Calculated properties

HSE06 predicts that InGa6P7 (I-4m2) (constrained to the InGa6As7 lattice) has a calculated VBM–CBM gap of 1.54 eV. LDA predicts that ZnCdSe2 (Pmc21) has a calculated direct band gap of 0.571 eV. In the lab, ZnCdSe2 (alloy, F-43m) shows a band gap of 2.1 eV (experimental value quoted from Adachi's 2009 compilation). LDA+SOC predicts that NbTi3C4 (Cmmm) has a density of states within about 0.2 eV of the Fermi energy of 0.263 states/eV per atom. N12 gives platinum (P63/mmc) a volume per atom of 15.2 Å³/atom. In experiments on Pt (Fm-3m), the volume is 15.08 Å³/atom (diffraction). AM05 gives NbSiP (P4/nmm) (+3% [001]/[110] shear strain) a density of states within about 0.2 eV of the Fermi energy of 0.189 states/eV per atom, a strain energy E_s of 1.412 meV atom⁻¹ and a shear stress component of 1.641 GPa. HSE06+BSE gives Rb2CaCl2I2 (I4/mmm) (at 4.5 GPa) an index of refraction at 589 nm (excitons included) of 1.978. r²SCAN gives Zr4AgGa (I422) a phonon-limited basal-plane resistivity at 300 K of 167.8 μΩ·cm, a c-axis ρ_e-ph at 300 K of 58.49 μΩ·cm, a λ_ep of 0.586 and an average distance an electron travels between collisions at 300 K of 2.510 nm. SCAN+rVV10 predicts that bismuth oxyselenide (I4/mmm) ((110) plane strained biaxially by +3%) has a strain energy E_s of 15.76 meV atom⁻¹ and an average in-plane normal stress (+ tensile, − compressive) of 4.522 GPa. r²SCAN predicts that CsAuZnSe2 (Cmme) (+2.25% [001]/[100] shear strain) has a nearest-neighbor distance averaged over all atoms of 2.715 Å, a shortest center-to-vertex distance in the Cs coordination polyhedron of 3.753 Å and a maximum distance from Cs to its first-shell neighbors of 3.822 Å. HSE06 gives Fr2CuAgTiS4 (C222) a density of 5.233 g/cm^3, a nearest-neighbor distance averaged over all atoms of 2.617 Å, a lattice constant a of 6.147 Å, a cell length b of 14.22 Å, a lattice parameter c of 5.762 Å and a mean S-site bond distance (CN = 3) of 2.417 Å. r²SCAN gives ZrSiCSn (P3m1) a density of states within about 0.2 eV of the Fermi energy of 0.479 states/eV per atom and a ⟨v_F⟩ of 3.034 10⁵ m/s. HISS predicts that SbGa3N2As2 (P3m1) (remark: doubtful: this method may have relaxed the cell to another structure than the given one) has a volume per atom of 17.3 Å³/atom. PET-OMAD-S (machine-learned potential) predicts that BaSrCu2Zn2 (P-3m1) has a bulk modulus of 42 GPa. r2SCAN+D3(BJ) predicts that TiVRhGa (F-43m) has a net magnetic moment μ of 0.75 μB/atom. r²SCAN predicts that TiVSn2O8 (Immm) has a formation energy per atom of -2.39 eV/atom. LDA predicts that ordered CdSnAs0.5Sb1.5 (C2) (+3% strain along the [100] axis, no transverse cell relaxation) has a calculated VBM–CBM gap of 0.00 eV.